DFT results

[BLYP] TiBe12 (I4/mmm): volume = 9 Å³/atom
[G₀W₀@r2SCAN] marcasite-type osmium diantimonide, on the r2SCAN structure: theoretical band gap = 0.7 eV; vs observed: band gap = 0.2 eV
[OFR2] CuV2S4 (Fd-3m): longitudinal speed of sound = 6.02 km/s, transverse speed of sound = 2.93 km/s, Debye temperature = 385 K
[r2SCAN+D4] filled skutterudite LaFe4Sb12: volume = 22 Å³/atom
[vdW-DF-cx] GdAg2 (I4/mmm): energy of formation = -0.3 eV/atom
[PBE+U] spherocobaltite (cobaltous carbonate): spin moment of Co = 2.61 μB
[BLYP] ScOs2 (P63/mmc): lattice constant a = 5.279 Å, lattice constant c = 8.645 Å; vs observed: a = 5.179, c = 8.484 Å (hexagonal Laves C14, MgZn2-type, 300 K, powder XRD)
[DFT (PBE)] barium yttrium tantalate (Fm-3m): volume = 15 Å³/atom